{"formula": "rutile ZnF2", "sg": "P42/mnm", "xc": "r2SCAN+D4", "formation energy from the elements [eV atom⁻¹]": -2.61, "experimental value": "formation enthalpy -764 kJ/mol, or -2.64 eV/atom (298 K, thermochemical tables)"}
{"formula": "type-I clathrate K4Si23", "xc": "r2SCAN0", "formation energy from the elements [eV atom⁻¹]": 0.01}
{"formula": "beta-pyrochlore CsOs2O6", "xc": "DFT (LDA)", "formation energy from the elements [eV atom⁻¹]": -1.57}
{"formula": "Ba(IO3)2·H2O", "sg": "C2/c, no. 15", "xc": "vdW-DF2", "formation energy from the elements [eV atom⁻¹]": -1.15, "experimental value": "formation enthalpy -1.155 eV/atom (monoclinic, 298 K)"}
{"formula": "BaNiF4", "sg": "Cmc2_1, no. 36", "xc": "r2SCANh", "formation energy from the elements [eV atom⁻¹]": -3.40}
{"formula": "LaNi", "sg": "Cmcm", "xc": "DFT (PBE)", "formation energy from the elements [eV atom⁻¹]": -0.33, "experimental value": "formation enthalpy -49.6 kJ/mol, or -0.257 eV/atom (298 K, high temperature calorimetry)"}
{"formula": "beta-FeB", "sg": "Pnma, no. 62", "xc": "PBE+D3", "formation energy from the elements [eV atom⁻¹]": -0.43, "experimental value": "formation enthalpy -71.13 kJ/mol (298 K)"}
{"formula": "alpha-Sb5O7I", "xc": "r2SCAN+D3", "formation energy from the elements [eV atom⁻¹]": -1.33}
{"formula": "lawsonite (CaAl2Si2O7(OH)2·H2O)", "sg": "Cmcm, no. 63", "xc": "BLYP", "formation energy from the elements [eV atom⁻¹]": -2.41, "experimental value": "formation enthalpy -2.6437 eV/atom (lawsonite, 298.15 K)"}
{"formula": "C15 ZrV2", "sg": "Fd-3m", "xc": "PBE+D3", "formation energy from the elements [eV atom⁻¹]": 0.06}
{"formula": "IrSn2", "sg": "Fm-3m, no. 225", "xc": "OFR2", "formation energy from the elements [eV atom⁻¹]": -0.30}
{"formula": "cubic BaZrO3", "sg": "Pm-3m", "xc": "DFT (r2SCAN)", "formation energy from the elements [eV atom⁻¹]": -3.60, "experimental value": "formation enthalpy -1769 kJ/mol (cubic, 298 K)"}
{"formula": "zinc-blende GaN", "sg": "F-43m", "xc": "revTPSS", "formation energy from the elements [eV atom⁻¹]": -0.47, "experimental value": "GaN (P63mc): formation enthalpy -160 kJ/mol (298 K, thermochemical tables)"}
{"formula": "pyrite-type RhSe2", "sg": "Pa-3", "xc": "DFT (r2SCAN)", "formation energy from the elements [eV atom⁻¹]": -0.45}
{"formula": "Mn3O4", "sg": "I4_1/amd, no. 141", "xc": "BEEF-vdW", "formation energy from the elements [eV atom⁻¹]": -1.75, "experimental value": "formation enthalpy -1387.8 kJ/mol (298 K)"}
{"formula": "pseudo-hollandite TlCr5Se8", "xc": "revTPSS", "formation energy from the elements [eV atom⁻¹]": -0.59}